Calculated properties

formula	symmetry	system	observed	method	remark	result
Rb5LiSOTe	P4mm	-	-	SevenNet-l3i5 (machine-learned potential)	-	enthalpy of formation -1.05 eV atom⁻¹
Rb2SeO2F4	I4/mmm	-	-	r2SCAN	-	theoretical bandgap energy 3.82 eV
In4PAsSb2	Pmm2	-0.5% biaxial strain in the (001) plane	-	HSE06	-	theoretical smallest valence-to-conduction band gap at the same k-point 0.363 eV
YNiHgSi2	I-4m2	-	-	SevenNet-l3i5 (machine-learned potential)	without LO-TO splitting	top zone-centre optical mode 437 1/cm
Mg2Cd2Zn2SO5	C2	-	-	PBEsol	without LO-TO splitting	top zone-centre optical mode 512 1/cm
ordered In0.4Al0.6N	I-4m2	-	-	r2SCAN	-	theoretical smallest valence-to-conduction band gap at the same k-point 1.492 eV
Ti2ZnNi3Al2	P-4m2	-	-	PBEsol	-	frequency of the lowest Γ-point optical mode (negative values denote imaginary frequencies) 69.34 1/cm; basal-plane resistivity due to electron-phonon scattering at room temperature 53.72 micro-ohm cm; ρ_c (phonon-limited, 300 K) 53.50 micro-ohm cm; electron-phonon interaction constant lambda 0.572; electron mean free path at room temperature 2.746 nm
Ag3CuNi2Sn2	Amm2	-	-	r2SCAN	-	length of lattice vector a 4.479 angstrom; lattice parameter b 5.859 angstrom; lattice parameter c 9.713 angstrom; D_calc 9.667 g/cm^3; nearest-neighbor distance averaged over all atoms 2.714 angstrom
CsRbTe	P4/nmm	-1.5% biaxial strain in the (001) plane	-	r2SCAN+D3(BJ)	-	theoretical bandgap energy 2.26 eV
infinite-layer LaNiO2	-	-0.8% biaxial strain in the (001) plane	-	LDA+U	-	density of states N(E) averaged over approximately E_F ± 0.2 eV 0.119 states/eV per atom; near-E_F spin polarization 38.23 %; highest spin moment of any atom 0.856 μ_B
Ca6InGaO2	Fm-3m	at 4 GPa	-	PBEsol+D3(BJ)	-	volume 19.8 Å³/atom
Mg2WAu3	P4/mmm	-	-	r2SCAN+D3(BJ)	-	enthalpy of formation -0.15 eV atom⁻¹
Li2CaPbBr6	R3	-	-	PBEsol	-	static ε_r 11.2
Al2AsSb	P-4m2	-	-	PBEsol	-	transverse elastic wave velocity in the polycrystal 2.888 km s⁻¹; Debye temperature from elastic wave velocities 323.4 K
Pb4SSe2Te	R3m	-	-	PBEsol	-	arithmetic mean of the Voigt and Reuss shear moduli 29.74 GPa; Young's modulus (Voigt–Reuss–Hill average) 75.11 GPa; elastic stiffness constant C11 90.86 GPa; elastic stiffness constant C12 27.02 GPa; elastic stiffness constant C13 41.14 GPa
Ba3SrTa2O9	P-3m1	-	Ba3SrTa2O9 (P63/mmc): volume 16.34 Å³/atom (diffraction)	HSE06	-	volume 15.6 Å³/atom